Computed values

Ga2PSb (space group Cm) by DFT (PBEsol) -> calculated band-gap energy 0.35 eV
Li2CaMgCl6 (space group R3, No. 146), Sb_Mg, 1 in every 4 substituted by MVS -> cell spin magnetic moment 0.996 Bohr magnetons, maximum spin magnetic moment on a single atom 0.405 Bohr magnetons
CaAg2Zn2(100) (space group I4/mmm, No. 139), 4.1 Å thin film by DFT (r2SCAN) -> mean nearest-neighbor separation 2.701 Å, distance between the top and bottom atomic planes of the slab 3.285 Å, smallest interatomic separation 2.576 Å
TiTa4Mo5 (space group P4/mmm, No. 123) by DFT (r2SCAN) -> calculated band-gap energy 0.00 eV
CoPO4 (space group Pnma, No. 62) by r²SCANh (remark: not the ground state) -> calculated largest energy gap near the Fermi level 2.037 eV, calculated occupied-unoccupied gap 2.037 eV, maximum spin magnetic moment on a single atom 3.181 Bohr magnetons [expt.: ordered moment = 3.1 μB (for Co, neutron powder diffraction)]
Mg2CdZn2Se5(100) (space group I-4m2, No. 119), 6.2 Å thin film by DFT (PBEsol) -> ionisation energy 5.59 eV
cubic inverse perovskite Ca3GeO, Ti_Ca, 1 in every 24 substituted by DFT (PBEsol) (remark: doubtful: the moment doesn't fit the electron count, so bands are partly filled on this k-mesh) -> cell spin magnetic moment 1.746 Bohr magnetons, maximum spin magnetic moment on a single atom 1.165 Bohr magnetons
Bi2Sb2S3Te3, V_S× (next to 1 Bi and 2 Sb) in a sheet, calculated in a cell of 20 atoms by optB88-vdW -> E_vac − E_CBM 4.52 eV
HfTiSn (space group P-62m, No. 189) by DFT (r2SCAN) -> average DOS within approximately ±0.4 eV of the Fermi level 0.622 states/eV per atom
PtCu3 (space group Pm-3m), (111) surface, 10.6 Å film by AM05 -> WF 5.00 eV
Y4AsSe3 (space group I4/mmm, No. 139), Bi_Y (next to 2 As and 4 Se), 1 in every 16 substituted by SevenNet-0 (machine-learned potential) -> substitution energy 3.49 eV
Ti2WRu6Al3 (space group P-3m1, No. 164), Ag_Ti, 1 in every 6 substituted by PET-OMat-S (machine-learned potential) -> substitution energy 3.94 eV
Ag3Cu (space group P4/nmm), (100) surface, 4.3 Å film by r²SCAN+SOC (remark: doubtful) -> WF 4.18 eV
BaCaLa(100) (space group P4/nmm, No. 129), 5.9 Å thin film by DFT (PBEsol) -> specific surface energy 0.60 J m⁻²
LiNb3O8 (space group P2_1/c, No. 14) by DFT (r2SCAN) -> total (electronic + ionic) dielectric constant 34.6 [expt.: static permittivity = 34]
Ga2Al (space group P4/mmm, No. 123) by DFT (r2SCAN) -> length of lattice vector a 2.944 Å, unit-cell edge length c 6.142 Å, mass per unit volume 5.190 g/cm³, mean nearest-neighbor separation 2.601 Å, smallest interatomic separation 2.523 Å
4H-Ag by DFT (PBEsol) -> V/N 16.7 Å³/atom [expt.: volume = 18.04 Å³/atom (diffraction)]
Sr5As3H (space group P6_3/mcm, No. 193) by DFT (r2SCAN) -> length of lattice vector a 8.967 Å, unit-cell edge length c 7.130 Å [expt.: a = 8.917, c = 7.302 Å (diffraction)]
ZrTi5O8 (space group Cmmm) by DFT (PBEsol) -> average DOS within approximately ±0.4 eV of the Fermi level 0.385 states/eV per atom, excess enthalpy over a mechanical mixture of I4/mmm Ti3O4 and I4/mmm Zr3O4 19.18 meV atom⁻¹
ferroelectric LiTaO3, Sb_Li, 1 in every 14 substituted by hybrid DFT (HSE06) -> calculated largest energy gap near the Fermi level 3.311 eV, calculated occupied-unoccupied gap 0.000 eV [expt.: undoped LiTaO3 (R3c): band gap = 4.7 eV]
VW2CN2 (space group P-6m2, No. 187), N_C×, 24-atom supercell, elemental reference states by BLYP (remark: doubtful: it includes the strain energy of another functional's geometry) -> energy of formation 0.42 eV
ScTiO (space group P4/nmm, No. 129), O_i×, 24-atom supercell, elemental reference states by DFT (r2SCAN) -> energy of formation -5.80 eV
rock-salt LaSe (space group Fm-3m, No. 225) by PET-OMat-S (machine-learned potential) -> frequency of the highest optical mode at Γ in the computed cell 175.3 cm-1
CaYAgS3(100) (space group P2_1/m, No. 11), 7.3 Å thin film by DFT (r2SCAN) -> specific surface energy 0.93 J m⁻²